spinel ZnCr2Se4 by PBE0 → volume per atom 21 Å3/atom
trigonal Te [P3121] by revPBE+D3 → volume per atom 31 Å3/atom [lab value: volume 33.94 Å³/atom (diffraction)]
gray elemental selenium by B3LYP (remark: it relaxed far from the starting structure) → electronic contribution to the dielectric constant 4.18 [lab value: electronic permittivity 13.3 (along c, 298 K, crystalline)]
orthorhombic KGaSnSe4 [#23] by BEEF-vdW → volume per atom 34 Å3/atom
monoclinic LiSrBO3 [#14] by LAK → lattice constant a 6.565 Å, b 6.700 Å, c 7.773 Å, lattice angle β 123.05 ° [lab value: a = 6.476, b = 6.684 Å (diffraction, on the paper's own axes)]
TiBe12 [I4/mmm] by r2SCAN, Reuss's bound at 300 K → bulk modulus B_0 122 GPa [lab value: bulk modulus 123 GPa]
rock-salt thulium(II) telluride, 4f electrons treated as valence by HSE → computed electronic band gap 0.8 eV [lab value: band gap 0.3 eV (approximate value)]
triclinic disilver dimolybdate [#2] by PBE+D3 → volume per atom 13 Å3/atom [lab value: volume 13.37 Å³/atom (diffraction)]
orthorhombic disodium ditungstate [#64] by revPBE+D3 (remark: D3 may have made this false; of the electrons alone, at long wavelengths) → n 1.79, optical anisotropy Δn 0.227
monoclinic WAl4 [#8] by LDA → formation enthalpy -0.2 eV/atom
BGO (bismuth orthogermanate) by revTPSS → C33 112 GPa, C44 41.0 GPa, C66 41.0 GPa [lab value: C44 43.6 GPa (single crystal, 298 K)]
EuPd2Si2 [I4/mmm] by PBE+D3 (remark: in its own antiferromagnetic order) → net magnetic moment μ 0.0 μB per atom
zinc-blende CdTe [F-43m] by BLYP → formation enthalpy -0.5 eV/atom [lab value: formation enthalpy -99.6 kJ/mol (298 K)]
orthorhombic holmium ferrite by revPBE → volume per atom 12 Å3/atom [lab value: volume 11.22 Å³/atom (diffraction)]
orthorhombic BaCoF4 [#36] by PBE0 → Co spin magnetic moment m_s 2.63 μ_B [lab value: ordered moment 3.4 μB (for Co, 4.7 K)]
beta-beryllium diiodide by GGA-PBEsol → volume per atom 34 Å3/atom [lab value: volume 33.01 Å³/atom (diffraction)]
corundum-type dirhodium trioxide by BEEF-vdW → volume per atom 11 Å3/atom
chromium germanium carbide MAX phase [#194] by optB86b-vdW → G (polycrystalline average) 91.4 GPa, isotropic Young's modulus 237 GPa, Poisson coefficient ν in the isotropic approximation 0.297, C11 295 GPa, C12 136 GPa, C13 138 GPa [lab value: shear modulus 80 GPa (211 MAX phase), Young's modulus 245 GPa, Poisson's ratio 0.29 (ultrasound)]
FeB-type TiSi [Pnma] by PBE0 → volume per atom 14 Å3/atom
Ni2ZrAl [Fm-3m] by vdW-DF-cx → net magnetic moment μ 0.0 μB per atom
FeCr2O4 [Fd-3m] by PBE0 → Fe spin magnetic moment m_s 3.33 μ_B, Cr spin magnetic moment m_s 2.46 μ_B
BaNd2ZnO5 [I4/mcm] by r2SCANh → volume per atom 15 Å3/atom [lab value: volume 14.72 Å³/atom (diffraction)]
perovskite rubidium cobalt trifluoride by revPBE+D3 (remark: in its own antiferromagnetic order) → net magnetic moment μ 0.0 μB per atom
cubic cuprous nitride [#221] by r2SCAN+rVV10 (remark: without LO-TO splitting) → highest phonon wavenumber at q = 0 (without LO–TO splitting) 680 cm-1 [lab value: Cu3N (cubic anti-ReO3, Pm-3m): highest zone-centre phonon 629.1 cm⁻¹ (film, FTIR reflectivity and transmissivity)]